revPBE predicts that Ir3La in R-3m has a unit-cell parameter a of 5.434 Å and a unit-cell parameter c of 26.793 Å. Experiment gives it a = 5.32, c = 26.34 Å (rhombohedral PuNi3 type, hexagonal setting, diffraction).
r2SCAN+D4 gives UO2 in Fm-3m a unit-cell parameter a of 5.457 Å. In the lab, it shows a = 5.471 Å (fluorite).
DFT (LDA) gives ilmenite NaBiO3 in R-3 a unit-cell parameter a of 5.541 Å and a unit-cell parameter c of 15.519 Å. In experiments on NaBiO3 (R-3), a = 5.567, c = 15.989 Å (neutron powder diffraction).
revPBE predicts that LiCa3OsO6 in R-3c has a unit-cell parameter a of 9.432 Å and a unit-cell parameter c of 10.932 Å. Experimentally, LiCa3OsO6 (R-3c) has a = 9.274, c = 10.78 Å (290 K, diffraction).
B3LYP predicts that Ba3GeS5 in Pnma has a unit-cell parameter a of 12.387 Å, a lattice constant b of 9.655 Å and a unit-cell parameter c of 8.915 Å. Measurements on it find a = 12.053, b = 9.55, c = 8.598 Å (296 K, diffraction, on the paper's own axes).
AM05 predicts that KAl3S2O14H6 in R-3m has a unit-cell parameter a of 7.024 Å and a unit-cell parameter c of 17.409 Å. In experiments on KAl3S2O14H6 (R-3m), a = 6.981, c = 17.331 Å (alunite).
r2SCAN+D4 predicts that BiVO8Se2 in P21/c has a unit-cell parameter a of 6.779 Å, a lattice constant b of 7.108 Å, a unit-cell parameter c of 27.147 Å and a lattice angle β of 90.41 °.
HSEsol gives Ni3Sn4 in C2/m a unit-cell parameter a of 12.105 Å, a lattice constant b of 3.932 Å, a unit-cell parameter c of 5.183 Å and a lattice angle β of 104.84 °. In experiments on it, a = 12.214, b = 4.06, c = 5.219 Å (diffraction, on the paper's own axes).
MS2 predicts that Ni3TeO6 in R3 has a unit-cell parameter a of 5.097 Å and a unit-cell parameter c of 13.766 Å. As measured, Ni3TeO6 (R3) has a = 5.11, c = 13.74 Å (trigonal (rhombohedral lattice), corundum-related, 300 K, hexagonal setting, X-ray diffraction).
hybrid DFT (HSE06) predicts that D024 TiPd3 in P63/mmc has a unit-cell parameter a of 5.498 Å and a unit-cell parameter c of 8.974 Å. Measurements on it find a = 5.489, c = 8.964 Å.
SCAN gives BiTeCl in P63mc a unit-cell parameter a of 4.259 Å and a unit-cell parameter c of 12.922 Å. Experimentally, BiTeCl (P63mc) has a = 4.241 Å.
r2SCAN0 predicts that BN in F-43m has a unit-cell parameter a of 3.590 Å. In experiments on it, a = 3.615 Å (cubic (fcc)).
BLYP predicts that SbTeI in C2/m (remark: it relaxed far from the starting structure) has a unit-cell parameter a of 24.157 Å, a lattice constant b of 4.480 Å, a unit-cell parameter c of 13.867 Å and a lattice angle β of 144.93 °. Experiment gives it a = 13.698, b = 4.229, c = 9.191 Å (monoclinic, single crystal, single-crystal XRD, on the paper's own axes).
vdW-DF-cx predicts that spherocobaltite (CoCO3) has a unit-cell parameter a of 4.641 Å and a unit-cell parameter c of 14.679 Å. In the lab, it shows a = 4.68 Å (cobaltocalcite).
r2SCAN-L gives orthorhombic IrSi a unit-cell parameter a of 5.545 Å, a lattice constant b of 3.330 Å and a unit-cell parameter c of 6.239 Å. Experimentally, it has a = 5.558, b = 3.211, c = 6.273 Å (diffraction, on the paper's own axes).
DFT (LDA) predicts that orthorhombic perovskite ScNdO3 has a unit-cell parameter a of 5.724 Å, a lattice constant b of 7.889 Å and a unit-cell parameter c of 5.497 Å. Experiment gives it a = 5.776, b = 8.003, c = 5.576 Å (orthorhombic perovskite, Pnma setting, powder X-ray diffraction, on the paper's own axes).
rVV10 gives 1T-ZrS2 in P-3m1 a unit-cell parameter a of 3.705 Å and a unit-cell parameter c of 5.823 Å. Experiment gives it a = 3.69 Å (CdI2 type).
HSE06+D3 predicts that chalcopyrite LiInTe2 in I-42d has a unit-cell parameter a of 6.288 Å and a unit-cell parameter c of 12.463 Å. Experiment gives it a = 6.398, c = 12.46 Å.
vdW-DF3-opt2 predicts that NiSc in Pm-3m has a unit-cell parameter a of 3.138 Å. As measured, it has a = 3.171 Å (polycrystal, X-ray diffraction).
rev-vdW-DF2 predicts that Ta2NiO6 in P42/mnm has a unit-cell parameter a of 4.748 Å and a unit-cell parameter c of 9.088 Å. Measurements on it find a = 4.7, c = 9.1 Å (trirutile).
DFT-PBE gives PtPr in Pnma a unit-cell parameter a of 7.435 Å, a lattice constant b of 4.631 Å and a unit-cell parameter c of 5.778 Å.
revTPSS predicts that inverse Heusler GaCoFe2 has a unit-cell parameter a of 5.642 Å.
rVV10 gives Bi2I4O13 in P212121 a unit-cell parameter a of 5.726 Å, a lattice constant b of 12.484 Å and a unit-cell parameter c of 17.070 Å. In the lab, Bi2I4O13 (P212121) shows a = 5.683, b = 12.394, c = 16.849 Å (163 K, diffraction, on the paper's own axes).
PBE0 gives Rb2In2Te6O16 in P-1 a unit-cell parameter a of 5.813 Å, a lattice constant b of 7.723 Å, a unit-cell parameter c of 11.216 Å, an interaxial angle alpha of 79.07 °, a lattice angle β of 89.61 ° and a γ of 72.39 °.